Simulation summary

PBE0@PBE run on MgAl2O4 (magnesium aluminum oxide) (Imma), +1.2% (010) biaxial strain finished: theoretical band gap Eg = 6.89 eV
r²SCAN run on HfNiGe2Si2 (C2) finished: density of states within about 0.2 eV of the Fermi energy = 0.513 states/eV per atom
PBE+U run on ZnIn2PbO6 (P-6m2) finished: density of states within about 0.2 eV of the Fermi energy = 0.184 states/eV per atom
HSE06@PBE run on InGa2P2As (Imm2) finished: theoretical band gap Eg = 1.50 eV
PET-OMat-S (machine-learned potential) run on CuTi4AlSe8 (F-43m) finished: V/N = 21.6 Å³/atom
CHGNet 0.3.0 (machine-learned potential) run on InGaAs2 (P3m1) finished: V/N = 26.6 Å³/atom
SevenNet-l3i5 (machine-learned potential) run on ordered Mg0.5Zn0.5GeO3 (R3) finished: B0 = 161 GPa
vdW-DF run on LiIrIn2 (Fm-3m) finished: V/N = 18.4 Å³/atom; vs experiment: volume = 16.88 Å³/atom (diffraction)
optB88-vdW run on MgZn5O6 (P31m), -1.5% (0001) biaxial strain finished: me* = 0.19 m_0
GFN1-xTB (tight binding) run on Ge2Si (Pmn2_1) finished: theoretical min. direct gap = 0.268 eV
MACE-MPA-0 (machine-learned potential) run on ScInO2Se (P2/m) finished: arithmetic mean of the Voigt and Reuss shear moduli = 39.27 GPa, Young's modulus (Voigt–Reuss–Hill average) = 100.3 GPa
PBE+D3(BJ) run on PdTa2S2Se4 (C2/m), -1% (010) biaxial strain finished: cell length a = 11.94 Å, lattice constant b = 3.324 Å, cell length c = 10.29 Å, density = 7.755 g/cm^3, mean nearest-neighbour distance = 2.463 Å, d_min(Ta–first shell) = 2.476 Å